- trigonal SrAlGeH (space group P3m1): MS2 electron effective mass m* 0.33 m₀
- monoclinic YFeIn (space group C2/m), pressure: 2 GPa: DFT (PBEsol) first-shell In bond distance (max.) 2.693 Å, relative volume change -2.246 %
- tetragonal Ni₃Cu₅ (space group P4mm), +2% axial strain in the [110] direction: EAM (force field) E_strained − E_unstrained 2.032 meV/atom, axial stress under uniaxial loading (tensile positive) 2.661 GPa
- Y4SiGeTe2 (space group Cmmm): MGGAC calculated E_g 0.00 eV
- Zn2SiO4 (space group I-42d): DFT-LDA (remark: doubtful) directionally averaged hole effective mass (harmonic mean) 2.756 m₀
- trigonal MgCdS₂ (space group P3m1), with the lattice vectors of MgZnS₂: r2SCAN meta-GGA electron effective mass m* 0.24 m₀
- wurtzite zinc telluride (space group P6₃mc), +1% axial strain in the [11-20] direction: GLLB-SC calculated direct band gap 1.852 eV [expt.: ZnTe (P63mc): band gap = 2.3 eV (nanostructure, micro-photoluminescence of single nanowires at room temperature)]
- orthorhombic Fe₂Pd₃ (space group Cmcm), ↑↑↓↓: r2SCAN meta-GGA net magnetization 0.00 μB/atom
- trigonal B₂Se₃ (boron selenide) (space group P3₁21): r2SCAN meta-GGA volume per atom 22.1 Å3/atom
- hexagonal TaRe₃Se₆Te₂ (space group P-6m2): r2SCAN+D3(BJ) net magnetization 0.14 μB/atom
- Sr3V2Se7 (space group I4/mmm), at 1.5 GPa: r2SCAN meta-GGA average DOS within approximately ±0.4 eV of the Fermi level 0.559 states/eV per atom, spin polarization P close to the Fermi level 69.93 %, maximum atom-resolved spin moment 1.449 Bohr magnetons
- rhombohedral Ag₃GeF₇ (space group R3m), -3% axial strain in the [11-20] direction: evGW@r2SCAN calculated direct band gap 4.372 eV
- orthorhombic Cd₂HgO₃ (space group Imm2): MS2 (remark: doubtful: it includes the strain energy of another functional's geometry) formation energy from the elements -0.69 eV per atom
- Mn2Fe3Co2 (space group Cm), +5.4% shear strain between [010] and [001]: DFT (PBEsol) net magnetization 1.68 μB/atom
- TiSe (space group Pnma): PBEsol+DMFT largest long-lived d-shell local moment in the paramagnetic state 0.238 Bohr magnetons, max. d-shell μ_inst 1.636 Bohr magnetons, quasiparticle mass renormalisation 1.352
- CsIrF6 (space group R-3m), +1.5% uniaxial strain along [0001]: DFT (PBEsol) net magnetization 0.25 μB/atom
- L10 NiPt (space group P4/mmm), (100) plane strained biaxially by -1.2%: EAM (force field) E_strained − E_unstrained 2.956 meV/atom, mean in-plane stress σ_∥ (positive = tensile) -3.116 GPa
- GeSi6C7 (space group Imm2): r2SCAN meta-GGA directionally averaged hole effective mass (harmonic mean) 0.498 m₀
- tetragonal Sr₂CaRuO₆ (space group I4/m), (001) plane strained biaxially by -1.6%: DFT-LDA average DOS within approximately ±0.2 eV of the Fermi level 0.458 states/eV per atom, spin polarization P close to the Fermi level 50.60 %, maximum atom-resolved spin moment 0.874 Bohr magnetons, E_strained − E_unstrained 4.628 meV/atom, mean in-plane stress σ_∥ (positive = tensile) -3.861 GPa
- tetragonal Ba₂GeO₄ (barium orthogermanate) (space group I4/mmm): DFT-LDA power reflection coefficient at 589 nm 15.32 %, refractive index n (λ = 589 nm) 2.287, optical constant k at λ = 589 nm 0.000, refractive index n (λ = 193 nm) 2.597, optical constant k at λ = 193 nm 1.058 [expt.: Ba2GeO4 (orthorhombic, Pnma): refractive index = 1.83 (at 589 nm, least principal value)]
- TaTi2O6 (space group P312): r2SCAN meta-GGA average DOS within approximately ±0.4 eV of the Fermi level 0.436 states/eV per atom, spin polarization P close to the Fermi level 68.99 %, maximum atom-resolved spin moment 0.503 Bohr magnetons, E_rel (reference: P-31m ordering, 67% unlike pairs) 53.16 meV/atom
- rhombohedral CaTiH₄ (space group R-3m), with the lattice vectors of SrTiH₄: r2SCAN meta-GGA bulk modulus 49 GPa
- Pb6CdSnSe8 (space group P2/m), -1.5% uniaxial strain along [100]: r2SCAN meta-GGA calculated E_g 0.27 eV
- hexagonal Ti₄AlSiC₂ (space group P-6m2): PET-OMat-S (machine-learned potential) elastic constant C44 116.1 GPa, ν (Hill average) 0.195, polycrystalline longitudinal sound velocity 8.466 km s⁻¹, polycrystalline shear wave velocity 5.210 km s⁻¹, Debye temperature from elastic constants 719.2 K